Calculated properties

compound  symmetry  case  lab value  theory  remark  result
MoSeS  P-3m1  +3.6% biaxial strain in the (0001) plane  -  HSE  -  computed smallest direct gap 1.776 eV
Ga  Cmce  -  volume 19.59 Å³/atom (diffraction)  SevenNet-0 (machine-learned potential)  doubtful: it relaxed to a cell whose proportions differ from the given one's by over 8%  volume 20.3 Å³/atom
Al2NCl  P3m1, no. 156  P = 8 GPa  -  rVV10  doubtful  density of states within about 0.4 eV of the Fermi level 0.164 states/eV per atom
La2OSe2  P2_1/c, no. 14  +1.6% (001) biaxial strain  -  PET-MAD-S 1.6 (machine-learned potential)  -  volume 25.0 Å³/atom
Pt2Pd2GeSi3  Pm, no. 6  ε = -3.6% along [100], all other strain components zero  -  GGA-PBEsol  -  density of states within about 0.2 eV of the Fermi level 0.254 states/eV per atom; energy relative to the unstrained cell 18.16 meV/atom; uniaxial stress, positive in tension -11.28 GPa
LiRhSc2  Fm-3m, no. 225  -  -  GGA-PBEsol  -  volume 17.0 Å³/atom
wurtzite InN  P63mc  -  band gap 0.7 eV (photoluminescence)  HSEsol  -  computed smallest direct gap 0.668 eV
Sr2FeVO6  P4/mmm, no. 123  P = 16 GPa  -  PBE+U  -  net moment 0.50 μB/atom
FeB-type HfSi  -  strained +3% in shear between [010] and [100]  -  LDA  -  mean distance to the nearest neighbour 2.528 Å; shortest distance from Si to its first shell of neighbours 2.424 Å; longest distance from Si to its first shell of neighbours 2.851 Å
Cd3Zn3S5Se  Cm, no. 8  +1% (001) biaxial strain, out-of-plane dimension fixed  -  GGA-PBEsol  -  mean distance to the nearest neighbour 2.396 Å; shortest distance from Se to its first shell of neighbours 2.460 Å; longest distance from Se to its first shell of neighbours 2.608 Å
ZnSnCSe  I2_12_12_1, no. 24  [010] axis strained uniaxially by +0.75%  -  GGA-PBE  -  longest distance from C to its first shell of neighbours 2.185 Å; mean transverse strain -0.276 %
ScGaAl2N4  Cm  -  -  GGA-PBEsol  -  hole mass (harmonic mean over directions) 2.191 m_e; shear modulus (Hill average) 79.01 GPa; Young's modulus (Hill average) 206.6 GPa; Poisson's ratio (Hill average) 0.307; longitudinal speed of sound in a polycrystal 8.409 km/s
Co  Fm-3m, no. 225  -  saturation moment per atom 1.7 μB (fcc, approximate value)  PW91  -  net moment 1.67 μB/atom
HfGeSi2O8  Pmmm  -  -  GGA-PBEsol  -  volume 9.6 Å³/atom
beta-Si3N4  -  initial symmetry P63/m  volume 10.39 Å³/atom (200 K, diffraction)  LAK  -  volume 10.4 Å³/atom
low-temperature 4H-SrMnO3  -  -1.5% (001) biaxial strain  -  GGA-PBE  not the ground state  net moment 0.60 μB/atom
RuCo3NiSi10  Cm  -  -  r²SCAN  -  energy of formation -0.39 eV/atom
In2AlGaS6  Cm, no. 8  -  -  GGA-PBE  -  mean electron mass 0.17 m_e
Ge15C  Amm2, no. 38  -  -  GGA-PBEsol  -  density of states within about 0.4 eV of the Fermi level 0.087 states/eV per atom
PbZn5S2Se4  Cm, no. 8  -  -  r²SCAN+rVV10  doubtful: it includes the strain energy of another functional's geometry  energy of formation -0.75 eV/atom
RuAgO3  Fd-3m, no. 227  -  -  LDA  -  energy of formation -0.86 eV/atom
TiTaNbCo9  P4mm  +2% biaxial strain in the (001) plane, other dimensions held  -  GGA-PBE  -  mean distance to the nearest neighbour 2.569 Å; shortest distance from Co to its first shell of neighbours 2.554 Å; longest distance from Co to its first shell of neighbours 2.607 Å
Ru2NiSi6  Immm, no. 71  using the Co2NiSi6 cell parameters  -  GGA-PBE  -  mean distance to the nearest neighbour 2.275 Å; mean distance from the Ru site to its 8 nearest neighbours 2.369 Å
WP  Fm-3m, no. 225  P = 10 GPa  WP (MnP-type, Pnma) at ambient pressure: density 12.3 g/cm³  GGA-PBE  -  density 12.18 g/cm³; mean distance to the nearest neighbour 2.447 Å; shortest distance from W to another atom 2.447 Å